{"compound": "K₆O₂BrI", "space_group": "P4/mmm", "method": "PBE+D3(BJ)", "calculated smallest valence-to-conduction band gap at the same k-point [eV]": 0.985}
{"compound": "WZrO₅", "space_group": "Pm", "system": "+2% (001) biaxial strain, out-of-plane dimension fixed", "method": "PBEsol", "calculated E_gap [eV]": 0.65}
{"compound": "CuBaTeF", "space_group": "P4/nmm", "method": "HSE03", "calculated E_gap [eV]": 1.62, "experimental value": "band gap = 2.3 eV (298 K, bulk sample)"}
{"compound": "CdGeN2", "space_group": "P3m1", "system": "+2% biaxial strain in the (10-10) plane", "method": "LDA", "volume per atom [Å3/atom]": 13.5}
{"compound": "tetragonal TiBaO₃", "system": "+3% (110) biaxial strain, out-of-plane dimension fixed", "method": "GW (G₀W₀@PBE)", "calculated smallest valence-to-conduction band gap at the same k-point [eV]": 3.736, "experimental value": "unstrained TiBaO3 (tetragonal, P4mm): smallest direct gap = 3.05 eV (single crystal, 298 K, from k^2 extrapolation, optical absorption edge)"}
{"compound": "VTaN₂", "space_group": "P3m1", "method": "PBE", "theoretical density [g cm⁻³]": 9.027, "mean nearest-neighbor separation [Å]": 1.910, "length of lattice vector a [Å]": 3.094, "c lattice constant [Å]": 5.765, "V-site bond length averaged over the 4 nearest neighbours [Å]": 1.917}
{"compound": "Ti₂MoZrSi₄", "space_group": "Pmmm", "method": "PBEsol", "volume per atom [Å3/atom]": 15.0}
{"compound": "Ni3Pb2S2", "space_group": "R-3m", "method": "B3LYP", "calculated E_gap [eV]": 0.00}
{"compound": "Zn₂Sn₅O₇", "space_group": "C2/m", "method": "HSEsol", "calculated E_gap [eV]": 0.92}
{"compound": "WMo₂Hf₃C₃N₃", "space_group": "P31m", "system": "ε_biax = +1% in the (0001) plane", "method": "PBEsol", "length of lattice vector a [Å]": 5.196, "c lattice constant [Å]": 5.719, "theoretical density [g cm⁻³]": 12.29, "mean nearest-neighbor separation [Å]": 2.207, "minimum first-shell distance around W [Å]": 2.162, "longest W–X distance (X = first-shell neighbor) [Å]": 2.190}
{"compound": "NaSb", "space_group": "P2₁/c", "method": "PET-OMat-S (machine-learned potential)", "volume per atom [Å3/atom]": 30.6, "experimental value": "volume = 29.80 Å³/atom (diffraction)"}
{"compound": "MoNbO₄", "space_group": "Pmn2₁", "method": "PBE", "mean density of states in a window of roughly ±0.4 eV centred on EF [states/eV per atom]": 0.459}
{"compound": "SnGeSb₄Se₈", "space_group": "Cm", "method": "optB88-vdW", "remark": "doubtful: it includes the strain energy of another functional's geometry", "formation energy from the elements [eV/atom]": -0.15}
{"compound": "GaIn₂As₃", "space_group": "Imm2", "system": "constrained to the In₂GaP₃ lattice", "method": "HSE06", "calculated smallest valence-to-conduction band gap at the same k-point [eV]": 1.386}
{"compound": "Rb2PdF6", "space_group": "Fm-3m", "method": "r2SCAN", "volume per atom [Å3/atom]": 17.2, "experimental value": "volume = 17.48 Å³/atom (diffraction)"}
{"compound": "Ge3Si5", "space_group": "Pmm2", "system": "+2% biaxial strain in the (001) plane", "method": "GFN1-xTB (tight binding)", "remark": "without LO-TO splitting", "highest optical phonon frequency at Γ [cm⁻¹]": 423}
{"compound": "Ti₂TaHfO₈", "space_group": "Pmmm", "method": "r2SCAN", "mean density of states in a window of roughly ±0.4 eV centred on EF [states/eV per atom]": 0.352, "spin polarization P close to the Fermi level [%]": 54.06, "largest local spin magnetic moment μ_spin [μ_B]": 0.481}
{"compound": "zinc-blende BiIn", "system": "ε_biax = -0.8% in the (110) plane", "method": "optB88-vdW", "remark": "doubtful", "mean density of states in a window of roughly ±0.2 eV centred on EF [states/eV per atom]": 0.120}
{"compound": "InBNAs", "space_group": "P6̄m2", "method": "HSE06@PBE", "calculated E_gap [eV]": 1.23}
{"compound": "Ti3HfCAs3", "space_group": "R3m", "method": "PET-MAD-S 1.6 (machine-learned potential)", "polycrystalline shear modulus in the Voigt-Reuss-Hill approximation [GPa]": 77.82, "E_VRH [GPa]": 198.1, "elastic stiffness c11 [GPa]": 243.0, "elastic stiffness c12 [GPa]": 84.00, "elastic stiffness c13 [GPa]": 112.3, "elastic stiffness c33 [GPa]": 203.5}
{"compound": "WSiC2", "space_group": "P3m1", "system": "+2.25% biaxial strain in the (0001) plane", "method": "r2SCAN", "volume per atom [Å3/atom]": 12.0}
{"compound": "InLiTe", "space_group": "Pnma", "method": "LDA", "electron band mass [m_e]": 0.23}
{"compound": "HfO₂", "space_group": "P4₂/nmc", "system": "ε_biax = -0.5% in the (001) plane", "method": "SCAN", "volume per atom [Å3/atom]": 10.8, "experimental value": "unstrained HfO2 (P21/c): volume = 11.53 Å³/atom (diffraction)"}
{"compound": "Ga₅InAs₆", "space_group": "Pmm2", "system": "[001]–[100] shear strain: +2.25%", "method": "MACE-MPA-0+D3(BJ) (machine-learned potential)", "strain energy [meV atom⁻¹]": 1.685, "shear stress τ [GPa]": 1.007}
{"compound": "Cd₃F₂Br₂Cl₂", "space_group": "Fmmm", "system": "uniaxially strained by +2% along [010]", "method": "optB86b-vdW", "calculated E_gap [eV]": 2.13}
{"compound": "Zn₃SiO₅", "space_group": "P4/nmm", "system": "+1% (001) biaxial strain, out-of-plane dimension fixed", "method": "PBE", "mean nearest-neighbor separation [Å]": 1.820, "minimum first-shell distance around Zn [Å]": 1.920, "longest Zn–X distance (X = first-shell neighbor) [Å]": 2.409}
{"compound": "LaHO2", "space_group": "P21/m", "method": "r2SCAN", "electron band mass [m_e]": 0.56}
{"compound": "SnGe", "space_group": "I4̄m2", "method": "LDA", "mean density of states in a window of roughly ±0.2 eV centred on EF [states/eV per atom]": 0.433, "average Fermi velocity [10⁵ m/s]": 12.45}
{"compound": "EuAl2Si2", "space_group": "P-3m1", "system": "+1% uniaxial strain along [0001]", "method": "PBE", "average strain perpendicular to the loading direction [%]": -0.192}
{"compound": "WSTe", "space_group": "Pm", "system": "-1% biaxial strain in the (001) plane", "method": "rev-vdW-DF2", "volume per atom [Å3/atom]": 21.6}
{"compound": "tetragonal WSi2", "space_group": "I4/mmm", "system": "-1.5% biaxial strain in the (100) plane", "method": "PET-OMat-S (machine-learned potential)", "strain energy [meV atom⁻¹]": 8.930, "average of the two in-plane principal stresses (tension taken as positive) [GPa]": -7.171}
{"compound": "Si₂GeO₆", "space_group": "C222", "system": "ε_biax = -2% in the (010) plane", "method": "HSE06@PBE", "calculated E_gap [eV]": 6.69}